Calculated properties

ordered Cd0.5Zn0.5P2 (P21/c, monoclinic) by HSE06 -> theoretical energy gap 1.5 eV
LiAlAs (P-3m1, trigonal) by r²SCAN -> cell volume per atom 20 Å^3/atom
InSb3O6(PO4)2 (R-3m, rhombohedral), H interstitial by the study of a defect in DD-RSH-CAM (with r²SCAN+rVV10's lattice and size correction) -> ΔE_form(H_i, q = +1, EF = E_VBM) from DD-RSH-CAM with a H2(g) reservoir -4.61 eV
Bi2Te3 (P-3m1) by r²SCAN+D4 -> cell volume per atom 36 Å^3/atom [measured: Bi2Te3 (R-3m): volume 33.87 Å³/atom (diffraction)]
Pa2ZrN3 (P63/mmc, hexagonal) by r²SCAN -> formation energy -1.8 eV atom⁻¹
MgZr3C2N2 (I4/mmm, tetragonal) by r²SCAN -> D_calc 5.90 g/cm^3, decomposition energy (negative if stable) 72 meV atom⁻¹, cohesive energy per atom 6.69 eV atom⁻¹, density of states at the Fermi level 0.05 per eV per atom
Sn3SiO5 (Cc, monoclinic) by r²SCAN -> acceptor ionisation energy in the hydrogen-like model 114.0 meV, acceptor Bohr radius 4.0 Å, Eb (hydrogenic donor) 39.4 meV, aB* of a hydrogen-like donor 11.6 Å, static dielectric constant for point-charge screening 16.2
CsY4SnS4 (R-3m) by r²SCAN -> cell volume per atom 26 Å^3/atom
Li8Sr3Ca3CuP3N12 (P21, monoclinic) by an estimate of Ce³⁺'s light (r²SCAN+U ΔSCF and a learned potential's force constants, scaled to measurement) -> estimated Eem (Ce³⁺, 5d→4f) 1.23 eV
Ta6B4C5 (C2/m, monoclinic) by r²SCAN -> cell volume per atom 10 Å^3/atom
C5A3 (Ca5Al6O14) by r²SCAN -> bulk modulus 112 GPa
Sr2CdS3 (P2/m, monoclinic) by r²SCAN+rVV10 -> D_calc 3.99 g/cm^3, decomposition energy (negative if stable) 69 meV atom⁻¹, cohesive energy per atom 4.25 eV atom⁻¹